Task: estimate the rev-vdW-DF2 result for SnReSeTe3 (P3m1).
Answer: enthalpy of formation 0.08 eV atom⁻¹

Q: What does GGA-PBE give for MoN (molybdenum nitride) (P6_3/mmc) (under +4.5% shear between [11-20] and [1-100])?
A: The N(E) within ~0.2 eV of EF is 0.399 states/eV per atom, the elastic strain energy is 13.04 meV atom⁻¹ and the shear stress τ is 8.890 GPa.

Task: estimate the SCAN result for an isolated sheet of ordered W0.5Mo0.5Se2 (biaxial in-plane strain ε = -2%) (remark: doubtful).
Answer: electron effective mass m* 0.66 m0

Task: estimate the PBE+D3(BJ) result for Ti2Pt3SSe9 (P3m1).
Answer: enthalpy of formation -0.67 eV atom⁻¹

Q: What does GGA-PBE give for Mo (Im-3m) (at p = 10 GPa)?
A: The N(E) within ~0.2 eV of EF is 0.612 states/eV per atom and the mean carrier speed at the Fermi energy is 8.128 10⁵ m/s.

Task: estimate the GGA-PBE result for PbSi2CGe2 (P3m1).
Answer: D_calc 6.076 g cm⁻³, average nearest-neighbor distance ⟨dNN⟩ 2.289 Å, a 3.226 Å, lattice parameter c 12.76 Å and mean distance between the Pb site and its first-shell neighbors 2.589 Å

Q: What does GGA-PBEsol give for intermetallic FeRhPdAl (Pmmm) (remark: not the ground state)?
A: The volume per atom is 13.4 Å³ per atom.

Task: estimate the GGA-PBEsol result for K2PbSnO3 (potassium lead tin oxide) (C2) (+2% isotropic strain within the (001) plane).
Answer: elastic strain energy 2.101 meV atom⁻¹ and average in-plane stress (σxx + σyy)/2 (tensile > 0) 0.940 GPa

Q: What does GGA-PBEsol give for ScCu2InO4 (scandium copper indium oxide) (P2/m) (under uniaxial strain of -4.5% in the [100] direction)?
A: The longest O–neighbour distance in the first coordination sphere is 1.828 Å and the mean lateral strain ε_lat is 1.194 %.

Q: What does SevenNet-l3i5 (machine-learned potential) give for SnZn2Se2Te (P-3m1)?
A: The volume per atom is 23.4 Å³ per atom.

Task: estimate the PBE+U result for Eu2Cu3P4 (europium copper phosphide) (Ibam).
Answer: a 9.385 Å, unit-cell edge length b 11.81 Å and lattice parameter c 5.900 Å

Task: estimate the PET-OMat-S (machine-learned potential) result for InGaNAs (R3m) (remark: without LO-TO splitting).
Answer: highest phonon wavenumber at q = 0 (without LO–TO splitting) 490 cm⁻¹

Task: estimate the PET-MAD-S 1.6 (machine-learned potential) result for MgScSe2I (I-4m2).
Answer: lowest zone-center optical phonon frequency (negative if imaginary) 36.69 cm⁻¹

Task: estimate the GGA-PBE result for Sc2Y2AlN5 (scandium yttrium aluminum nitride) (R3m).
Answer: calculated energy band gap 0.17 eV

Task: estimate the GGA-PBE result for an isolated sheet of NbMo2S3Se3 (biaxial in-plane strain ε = +0.5%).
Answer: N(E) within ~0.2 eV of EF 0.389 states/eV per atom, elastic strain energy 0.482 meV atom⁻¹ and mean normal membrane stress (tension positive) 0.653 N/m

Task: estimate the SCAN result for HfMoS2Te2 (P3m1) (+1.6% isotropic strain within the (0001) plane).
Answer: N(E) within ~0.2 eV of EF 0.294 states/eV per atom

Measurements on unstrained MnFe2Si (Fm-3m) find a volume of 10.92 Å³/atom (diffraction).
Q: What does PET-OMat-S (machine-learned potential) give for MnFe2Si (Fm-3m) (-2% uniaxial strain along [111])?
A: The volume per atom is 10.7 Å³ per atom.

Q: What does GGA-PBE give for ordered AlAs0.25Sb0.75 (Cmmm)?
A: The calculated energy band gap is 0.00 eV.

Q: What does WC give for Sr2HgB2O6 (R-3m) (-3% isotropic strain within the (0001) plane)?
A: The calculated minimum direct band gap is 1.375 eV.

Task: estimate the LAK result for Ga2Te5 (gallium telluride) (I4/m).
Answer: electron effective mass m* 0.24 m0

Q: What does DFT-LDA give for ordered VW0.5Mo0.5S4 (P-6m2) (-3% isotropic strain within the (0001) plane)?
A: The N(E) within ~0.4 eV of EF is 0.391 states/eV per atom and the highest spin magnetic moment among all atomic sites is 0.000 μB.

Q: What does GGA-PBE give for W3MoSi8 (Cmmm) (+1% biaxial strain in the (100) plane)?
A: The elastic strain energy is 4.484 meV atom⁻¹ and the average in-plane stress (σxx + σyy)/2 (tensile > 0) is 5.237 GPa.

Q: What does optB88-vdW give for WSSe (P-6m2) (remark: doubtful: it includes the strain energy of another functional's geometry)?
A: The enthalpy of formation is -0.76 eV atom⁻¹.

Q: What does GGA-PBEsol give for ordered In0.5Al0.5Sb (P3m1) (under +5.4% shear between [11-20] and [0001])?
A: The elastic strain energy is 5.531 meV atom⁻¹ and the shear stress τ is 1.025 GPa.

Experimentally, unstrained KBe2BO3F2 (R32) has an optical gap of 9.7 eV (7 K, lowest).
Q: What does DFT-LDA give for KBBF (KBe2BO3F2) (R32) (-2.25% biaxial strain in the (0001) plane)?
A: The calculated energy band gap is 5.56 eV.

Q: What does HSE06@PBE give for Na3Cl2Br (I4/mmm) (+2% biaxial strain in the (110) plane)?
A: The calculated energy band gap is 5.75 eV.

Task: estimate the GGA-PBE result for TaVO5 (tantalum vanadium oxide) (P2/m) (at the lattice parameters of TaNbO5) (remark: doubtful: the gap is so narrow that the bands may be crossed or inverted).
Answer: calculated minimum direct band gap 0.758 eV

Task: estimate the DFT-LDA result for an isolated sheet of MoTe2 (molybdenum telluride).
Answer: calculated energy band gap 1.15 eV

Measurements on WB (I41/amd) at ambient pressure find a volume of 10.27 Å³/atom (diffraction).
Task: estimate the PET-MAD-S 1.6 (machine-learned potential) result for beta-WB (at p = 10 GPa).
Answer: volume per atom 10.0 Å³ per atom

Task: estimate the GGA-PBEsol result for NaAgH2O2 (P2_12_12) (under uniaxial strain of +1% in the [100] direction).
Answer: elastic strain energy 0.091 meV atom⁻¹ and uniaxial stress σ (positive in tension) 0.423 GPa

Q: What does GGA-PBEsol give for CsCl-type YRh?
A: The N(E) within ~0.2 eV of EF is 0.521 states/eV per atom.

Q: What does r2SCAN0 give for Hf2TiS3Se3 (P3m1)?
A: The calculated minimum direct band gap is 1.794 eV.